Computed values

We ran DFT-PBE on MgZn2Se3 [No. 156] and found that its enthalpy of formation is -0.86 eV/atom.
When NaLiVO2 [No. 8] is calculated with MACE-MPA-0 (machine-learned potential), the bulk modulus B is 42 GPa.
When In4GaSb5 [No. 44] is calculated with DFT-r2SCAN (remark: doubtful: the gap is so narrow that the bands may be crossed or inverted), the calculated smallest direct gap is 0.084 eV. Measurements on Ga0.2In0.8Sb (alloy, F-43m) find a band gap of 0.23 eV (polycrystal, 300 K, electrical and optical).
When SnSiO4 [Cmmm] (on the lattice of SnGeO4) is calculated with DFT (LDA), the calculated smallest direct gap is 0.791 eV.
When Cd2HgF6 [No. 15] is calculated with SevenNet-0+D3(BJ) (machine-learned potential), the vt (polycrystal) is 1.423 km/s and the θD^el is 200.3 K.
When Ga2NBr [P-6m2] is calculated with rVV10, the cell volume per atom is 21.9 Å³ per atom.
When a 2D form of CoBrCl is calculated with PW91, the magnetic moment is 1.00 μB/atom.
When Ga4TeSeS2 [P3m1] (-3.6% biaxial strain in the (0001) plane) is calculated with PET-OMAD-S+D3(BJ) (machine-learned potential) (remark: without LO-TO splitting), the highest optical phonon frequency at Γ is 351 cm^-1.
When AgInSTe [No. 24] is calculated with LAK (remark: doubtful: it includes the strain energy of another functional's geometry), the enthalpy of formation is -0.51 eV/atom.
When CdAu2Sn [No. 216] is calculated with DFT (LDA) (remark: doubtful: it includes the strain energy of another functional's geometry), the enthalpy of formation is 0.04 eV/atom.
When K2HfWF12 [No. 65] is calculated with PET-MAD-S 1.6 (machine-learned potential) (remark: without LO-TO splitting), the highest optical phonon frequency at Γ is 775 cm^-1.
When SrCa2F6 [No. 139] (under biaxial strain of +2% in the (001) plane) is calculated with DFT-PBE, the lowest optical phonon frequency at Γ (imaginary shown as negative) is 82.67 cm^-1, the mean clamped-ion dielectric constant is 2.235, the long-wavelength refractive index n∞ averaged over polarisation directions is 1.495 and the double refraction (ne − no) is -0.009.
We ran PBEsol+D3(BJ) on H2SeO3 [P1] (at 2 GPa) and found that its orientationally averaged effective hole mass (harmonic average) is 2.198 m₀.
We ran DFT-PBE on YbTe [No. 225] (remark: doubtful) and found that its cell volume per atom is 32.0 Å³ per atom. In the lab, YbTe (Fm-3m) shows a volume of 32.25 Å³/atom (diffraction).
When PdPt3 [Pm-3m] is calculated with DFT-PBEsol, the lowest optical phonon frequency at Γ (imaginary shown as negative) is 127.6 cm^-1.
When MnAlO3 [No. 2] (under biaxial strain of -1.2% in the (001) plane) is calculated with DFT-PBE, the magnetic moment is 0.00 μB/atom.